Calculated properties

hexagonal titanium(IV) oxide (P6222, #180), (11-20) face, 9.5 Å film by r2SCAN+D3(BJ)-ATM -> computed direct band gap 3.400 eV [experiment: bulk TiO2 (anatase, I41/amd): smallest direct gap 3.98 eV (experiment quoted from earlier work)]
orthorhombic ordered WS1.5Te0.5 (Pmn21, #31) by PBE+D3(BJ) -> computed direct band gap 1.161 eV
indium monoantimonide, (110) slab, about 14 Å thick, with P for the outermost Sb by DFT (LDA) -> computed direct band gap 0.277 eV
orthorhombic bismuth selenide iodide (Pnma, #62), (010) face, 6.3 Å film by DFT (LDA) -> computed direct band gap 1.260 eV [experiment: BiSeI (Pnma): smallest direct gap 1.39 eV (film, room-temperature photoluminescence peak)]
orthorhombic ordered WS0.5Se1.5 (Pmc21, #26), ultrathin sheet, 1 layer by DFT (LDA) -> computed direct band gap 1.608 eV
zinc-blende GaAs (F-43m), (110) surface, 6.1 Å film by HSE06@PBE -> computed direct band gap 1.604 eV [experiment: bulk GaAs (F-43m): band gap 1.42 eV (300 K)]
InGaAlSb3 (Imm2), (100) surface, 6.7 Å film by DFT-HSE06 -> computed direct band gap 1.018 eV
rhombohedral Sb2Te3 (R-3m), sheet, 2 layers by DFT-HSE06 -> computed direct band gap 0.724 eV